First-principles data

GeS2 (Fdd2) by HSE06 -> unit-cell edge length a 10.95 Å, unit-cell parameter b 22.79 Å, unit-cell parameter c 8.323 Å, mass per unit volume 2.624 g/cm3, nearest-neighbor distance averaged over all atoms 2.224 Å, minimum atomic pair distance r<sub>min</sub> 2.222 Å [measured: a = 11.66, b = 22.34, c = 6.86 Å (diffraction, on the paper's own axes), density = 2.94 g/cm³ (orthorhombic, single crystal)]
Ni<sub>2</sub>AuSn<sub>4</sub> (R-3m), gold-site zinc, substituted fraction x = 1/4 by r²SCAN -> unit-cell edge length a 4.248 Å, unit-cell parameter c 26.39 Å, average distance from the dopant site to its 8 nearest neighbors 2.790 Å, atomic volume change ΔΩ/Ω<sub>0</sub> -0.257 %
ZrTiPt<sub>2</sub>Si<sub>2</sub> (Pmc2<sub>1</sub>) by r²SCAN -> unit-cell edge length a 3.853 Å, unit-cell parameter b 7.454 Å, unit-cell parameter c 6.510 Å, mass per unit volume 10.40 g/cm3, nearest-neighbor distance averaged over all atoms 2.512 Å, minimum atomic pair distance r<sub>min</sub> 2.380 Å
Ba2SnBiO6 (Fm-3m), Zr substituting for Sn, 1 in 4 by r²SCAN -> unit-cell edge length a 8.534 Å, average distance from the dopant site to its 6 nearest neighbors 2.080 Å, atomic volume change ΔΩ/Ω<sub>0</sub> 0.724 %
Sc2CuC2 (C2/m) by r²SCAN -> unit-cell edge length a 10.33 Å, unit-cell parameter b 4.678 Å, unit-cell parameter c 6.573 Å, mass per unit volume 4.277 g/cm3, nearest-neighbor distance averaged over all atoms 2.036 Å, β angle of the conventional unit cell 119.8 deg
Ca4N2ClI (R-3m), O substituting for N, 1 in 8 by r²SCAN -> unit-cell edge length a 3.725 Å, unit-cell parameter c 41.22 Å, average distance from the dopant site to its 6 nearest neighbors 2.507 Å, atomic volume change ΔΩ/Ω<sub>0</sub> -0.969 %
Sc<sub>2</sub>GeSb<sub>2</sub>Te<sub>7</sub> (P-3m1), tellurium-site bromine (next to 3 Sc), substituted fraction x = 1/21 by r2SCAN+rVV10 -> unit-cell edge length a 4.189 Å, unit-cell parameter c 24.19 Å, average distance from the dopant site to its 3 nearest neighbors 2.808 Å, atomic volume change ΔΩ/Ω<sub>0</sub> -0.558 %
Mo2PtC (P-3m1), B substituting for C, 1 in 9 by r²SCAN -> unit-cell edge length a 2.918 Å, unit-cell parameter c 7.051 Å, average distance from the dopant site to its 6 nearest neighbors 2.130 Å, atomic volume change ΔΩ/Ω<sub>0</sub> 0.374 %
CsAuH<sub>3</sub> (I4/mmm), cesium-site rubidium, substituted fraction x = 1/6 by r²SCAN -> unit-cell edge length a 6.366 Å, unit-cell parameter c 9.037 Å, average distance from the dopant site to its 12 nearest neighbors 3.201 Å, atomic volume change ΔΩ/Ω<sub>0</sub> -2.062 %
In<sub>2</sub>Ga<sub>6</sub>P<sub>7</sub>As (R3m), gallium-site cadmium (site 6 of 6), substituted fraction x = 1/18 by r²SCAN -> unit-cell edge length a 3.965 Å, unit-cell parameter c 77.86 Å, average distance from the dopant site to its 4 nearest neighbors 2.531 Å, atomic volume change ΔΩ/Ω<sub>0</sub> 0.845 %
Cu2CdO4 (I41/a) by r²SCAN -> unit-cell edge length a 5.648 Å, unit-cell parameter c 9.355 Å
ZnCN<sub>2</sub> (R-3m) by r²SCAN -> unit-cell edge length a 3.240 Å, unit-cell parameter c 14.03 Å
VAl4O7 (Cmcm) by r²SCAN -> unit-cell edge length a 12.80 Å, unit-cell parameter b 7.142 Å, unit-cell parameter c 5.988 Å
MgZr<sub>2</sub>Al (I4/mmm) by r²SCAN -> unit-cell edge length a 4.404 Å, unit-cell parameter c 8.429 Å
ScHfCoCu (F-43m) by PBEsol -> unit-cell edge length a 6.287 Å, mass per unit volume 9.245 g/cm3, nearest-neighbor distance averaged over all atoms 2.722 Å, mean bond length at the Co site for 8-fold coordination 2.722 Å
Mg4Ag3In (P4/mmm) by r²SCAN -> unit-cell edge length a 4.676 Å, unit-cell parameter c 6.971 Å
Ba<sub>2</sub>CdZnO<sub>2</sub>S<sub>2</sub> (P3m1) by HSE06 -> unit-cell edge length a 4.130 Å, unit-cell parameter c 12.34 Å
MgGd3O (R-3m), Ca substituting for Mg, 1 in 6 by PBEsol -> unit-cell edge length a 6.832 Å, unit-cell parameter c 8.399 Å, average distance from the dopant site to its 12 nearest neighbors 3.445 Å, atomic volume change ΔΩ/Ω<sub>0</sub> 1.300 %
Ba<sub>2</sub>Se<sub>3</sub> (I4<sub>1</sub>md) by r²SCAN -> unit-cell edge length a 6.206 Å, unit-cell parameter c 16.90 Å
PtB<sub>2</sub> (Pmmn) by r²SCAN -> unit-cell edge length a 3.083 Å, unit-cell parameter b 4.801 Å, unit-cell parameter c 4.045 Å, mass per unit volume 12.02 g/cm3, nearest-neighbor distance averaged over all atoms 1.919 Å, mean bond length at the Pt site for 8-fold coordination 2.252 Å
UPtAl (P-62m), aluminum-site indium, substituted fraction x = 1/9 by PBEsol -> unit-cell edge length a 6.887 Å, unit-cell parameter c 4.151 Å, average distance from the dopant site to its 12 nearest neighbors 3.030 Å, atomic volume change ΔΩ/Ω<sub>0</sub> 1.249 %
Nb<sub>3</sub>S<sub>4</sub> (P6<sub>3</sub>/m), sulfur-site bromine (6-fold site), 4.17% Br-doped by r²SCAN -> unit-cell edge length a 9.716 Å, unit-cell parameter c 3.390 Å, average distance from the dopant site to its 6 nearest neighbors 2.737 Å, atomic volume change ΔΩ/Ω<sub>0</sub> 1.604 %
AgInPtO<sub>4</sub> (Imma), indium-site gallium, substituted fraction x = 1/4 by r²SCAN -> unit-cell edge length a 6.301 Å, unit-cell parameter b 6.421 Å, unit-cell parameter c 9.092 Å, average distance from the dopant site to its 6 nearest neighbors 2.010 Å, atomic volume change ΔΩ/Ω<sub>0</sub> -2.725 %
ordered Mg<sub>0.5</sub>Cd<sub>0.5</sub>Se (Pmc2<sub>1</sub>), cadmium-site zinc, substituted fraction x = 1/8 by r²SCAN -> unit-cell edge length a 4.262 Å, unit-cell parameter b 7.356 Å, unit-cell parameter c 6.926 Å, average distance from the dopant site to its 4 nearest neighbors 2.482 Å, atomic volume change ΔΩ/Ω<sub>0</sub> -1.446 %
VRh3 (Pm-3m), Y substituting for V, 1 in 8 by r²SCAN -> unit-cell edge length a 3.804 Å, average distance from the dopant site to its 12 nearest neighbors 2.798 Å, atomic volume change ΔΩ/Ω<sub>0</sub> 2.443 %
LaRhSi (P2<sub>1</sub>3), silicon-site tin, substituted fraction x = 1/8 by r²SCAN -> unit-cell edge length a 6.445 Å, average distance from the dopant site to its 3 nearest neighbors 2.570 Å, atomic volume change ΔΩ/Ω<sub>0</sub> 2.500 %
CdI<sub>3</sub> (C2) by r²SCAN -> unit-cell edge length a 13.12 Å, unit-cell parameter b 6.922 Å, unit-cell parameter c 9.382 Å
Nb<sub>4</sub>AlC<sub>3</sub> MAX phase, carbon-site phosphorus (site 1 of 2), 16.7% P-doped by r²SCAN -> unit-cell edge length a 3.183 Å, unit-cell parameter c 24.88 Å, average distance from the dopant site to its 6 nearest neighbors 2.587 Å, atomic volume change ΔΩ/Ω<sub>0</sub> 5.112 %
rock-salt AlN, nitrogen-site germanium, substituted fraction x = 1/27 by r²SCAN -> unit-cell edge length a 4.093 Å, average distance from the dopant site to its 6 nearest neighbors 2.225 Å, atomic volume change ΔΩ/Ω<sub>0</sub> 4.467 %
rutile SnO<sub>2</sub> (P4<sub>2</sub>/mnm), tin-site sodium, 12.5% Na-doped by r²SCAN -> unit-cell edge length a 4.795 Å, average distance from the dopant site to its 6 nearest neighbors 2.238 Å
CdSnPSb (P1), Ga substituting for Sn, 1 in 10 by r²SCAN -> unit-cell edge length a 6.238 Å, unit-cell parameter b 6.223 Å, unit-cell parameter c 7.423 Å, average distance from the dopant site to its 4 nearest neighbors 2.522 Å, atomic volume change ΔΩ/Ω<sub>0</sub> -1.284 %
SeO<sub>3</sub> (R-3c) by r²SCAN -> unit-cell edge length a 4.650 Å, unit-cell parameter c 12.23 Å, mass per unit volume 5.521 g/cm3, nearest-neighbor distance averaged over all atoms 1.813 Å, mean bond length at the Se site for 6-fold coordination 1.813 Å [measured: SeO3 (P-421c): density = 3.44 g/cm³]